Calculated properties

## YbTe [Fm-3m]
BLYP results
polycrystalline shear modulus G: 24.5 GPa
effective isotropic Young modulus Y: 58.8 GPa
Poisson coefficient ν in the isotropic approximation: 0.201
elastic constant C11: 78.3 GPa
elastic constant C12: 10.1 GPa
elastic constant C13: 10.1 GPa

## chalcopyrite ZnGeP2 [I-42d]
DFT (r2SCAN) results
polycrystalline shear modulus G: 55.4 GPa
effective isotropic Young modulus Y: 136 GPa
Poisson coefficient ν in the isotropic approximation: 0.231
elastic constant C11: 136 GPa
elastic constant C12: 57.5 GPa
elastic constant C13: 59.6 GPa

## perovskite KMgF3 [Pm-3m]
B3LYP results
polycrystalline shear modulus G: 46.0 GPa
effective isotropic Young modulus Y: 114 GPa
Poisson coefficient ν in the isotropic approximation: 0.237
elastic constant C11: 131 GPa
elastic constant C12: 42.9 GPa
elastic constant C13: 42.9 GPa
experimental value: shear modulus = 48.75 GPa (perovskite, single crystal, 293 K, Hill average of single-crystal constants, ultrasonic pulse), Poisson's ratio = 0.233 (cubic perovskite, 293 K, Hill average of single-crystal elastic constants, ultrasonic pulse), C11 = 138 GPa, C12 = 43.6 GPa

## gamma-copper iodide
BLYP results
polycrystalline shear modulus G: 14.1 GPa
effective isotropic Young modulus Y: 36.5 GPa
Poisson coefficient ν in the isotropic approximation: 0.299
elastic constant C11: 41.4 GPa
elastic constant C12: 24.7 GPa
elastic constant C13: 24.7 GPa
experimental value: C11 = 45.1 GPa (sphalerite), C12 = 30.7 GPa (sphalerite)

## A15 trichromium silicide
optB86b-vdW results
polycrystalline shear modulus G: 158 GPa
effective isotropic Young modulus Y: 393 GPa
Poisson coefficient ν in the isotropic approximation: 0.245
elastic constant C11: 497 GPa
elastic constant C12: 136 GPa
elastic constant C13: 136 GPa
experimental value: shear modulus = 137 GPa, Young's modulus = 351 GPa, Poisson's ratio = 0.286, C11 = 415.5 GPa (single crystal, ultrasonic wave speeds), C12 = 98.7 GPa

## bct indium
MS2 results
polycrystalline shear modulus G: 8.83 GPa
effective isotropic Young modulus Y: 24.9 GPa
Poisson coefficient ν in the isotropic approximation: 0.409
elastic constant C11: 69.4 GPa
elastic constant C12: 28.9 GPa
elastic constant C13: 40.5 GPa
experimental value: shear modulus = 3.63 GPa (A6 (tetragonal)), Young's modulus = 11 GPa (face-centred tetragonal), Poisson's ratio = 0.45 (cast), C11 = 44.5 GPa (single crystal, 293 K), C12 = 39.4 GPa (tetragonal, single crystal, 300 K, adiabatic), C13 = 40.5 GPa (single crystal, 293 K)

## PbFeO(BO3) [Pnma]
optB88-vdW results
polycrystalline shear modulus G: 38.5 GPa
effective isotropic Young modulus Y: 98.7 GPa
Poisson coefficient ν in the isotropic approximation: 0.281
elastic constant C11: 76.2 GPa
elastic constant C12: 37.8 GPa
elastic constant C13: 67.6 GPa

## CeNiC2 [Amm2]
PBE0 results
polycrystalline shear modulus G: 93.7 GPa
effective isotropic Young modulus Y: 232 GPa
Poisson coefficient ν in the isotropic approximation: 0.239
elastic constant C11: 210 GPa
elastic constant C12: 80.8 GPa
elastic constant C13: 78.3 GPa

## aluminum antimonide (AlSb)
optB88-vdW results
polycrystalline shear modulus G: 29.5 GPa
effective isotropic Young modulus Y: 73.9 GPa
Poisson coefficient ν in the isotropic approximation: 0.252
elastic constant C11: 77.0 GPa
elastic constant C12: 36.1 GPa
elastic constant C13: 36.1 GPa
experimental value: shear modulus = 32.5 GPa (isotropic average), Young's modulus = 79.4 GPa (zincblende, isotropic polycrystal average), Poisson's ratio = 0.33 (zincblende), C11 = 88.34 GPa (zinc blende, 296 K, ultrasound), C12 = 44.3 GPa (300 K)

## alpha-AgGaO2 [R-3m]
r²SCAN0 results
polycrystalline shear modulus G: 48.1 GPa
effective isotropic Young modulus Y: 132 GPa
Poisson coefficient ν in the isotropic approximation: 0.372
elastic constant C11: 279 GPa
elastic constant C12: 101 GPa
elastic constant C13: 83.4 GPa

## iridium triarsenide (IrAs3) [Im-3]
BLYP results
polycrystalline shear modulus G: 76.4 GPa
effective isotropic Young modulus Y: 185 GPa
Poisson coefficient ν in the isotropic approximation: 0.211
elastic constant C11: 216 GPa
elastic constant C12: 52.2 GPa
elastic constant C13: 52.2 GPa

## C15 Al2Ca
DFT (r2SCAN) results
polycrystalline shear modulus G: 46.0 GPa
effective isotropic Young modulus Y: 111 GPa
Poisson coefficient ν in the isotropic approximation: 0.202
elastic constant C11: 125 GPa
elastic constant C12: 30.3 GPa
elastic constant C13: 30.3 GPa
experimental value: Young's modulus = 85.5 GPa (nanoindentation), C11 = 97 GPa

## coloradoite (mercuric telluride)
LAK results
polycrystalline shear modulus G: 13.2 GPa
effective isotropic Young modulus Y: 35.1 GPa
Poisson coefficient ν in the isotropic approximation: 0.327
elastic constant C11: 43.7 GPa
elastic constant C12: 28.9 GPa
elastic constant C13: 28.9 GPa
experimental value: shear modulus = 14.7 GPa, Young's modulus = 39.4 GPa (290 K, Hill average from single-crystal stiffnesses), Poisson's ratio = 0.344 (isotropic average of measured elastic constants), C11 = 54.8 GPa (zincblende, 290 K), C12 = 38.1 GPa (zincblende, 290 K)

## wulfenite (PbMoO4) [I41/a]
revPBE results
polycrystalline shear modulus G: 16.3 GPa
effective isotropic Young modulus Y: 44.6 GPa
Poisson coefficient ν in the isotropic approximation: 0.368
elastic constant C11: 81.7 GPa
elastic constant C12: 54.5 GPa
elastic constant C13: 41.9 GPa
experimental value: shear modulus = 25.05 GPa (298 K, Hill average from single-crystal elastic constants, ultrasonic pulse), Young's modulus = 66 GPa, Poisson's ratio = 0.35, C11 = 108 GPa (wulfenite, single crystal, 298 K), C12 = 63.2 GPa (single crystal, 293 K), C13 = 53 GPa (wulfenite, 298 K)

## orthorhombic perovskite sodium magnesium fluoride
revPBE results
polycrystalline shear modulus G: 38.1 GPa
effective isotropic Young modulus Y: 94.3 GPa
Poisson coefficient ν in the isotropic approximation: 0.237
elastic constant C11: 114 GPa
elastic constant C12: 34.7 GPa
elastic constant C13: 37.2 GPa
experimental value: shear modulus = 46.7 GPa (orthorhombic perovskite, single crystal, 298 K, isotropic average)

## AlB2-type hafnium diboride
revPBE results
polycrystalline shear modulus G: 234 GPa
effective isotropic Young modulus Y: 531 GPa
Poisson coefficient ν in the isotropic approximation: 0.134
elastic constant C11: 580 GPa
elastic constant C12: 64.4 GPa
elastic constant C13: 117 GPa
experimental value: shear modulus = 228 GPa, Young's modulus = 500 GPa (AlB2 type), Poisson's ratio = 0.12 (298 K)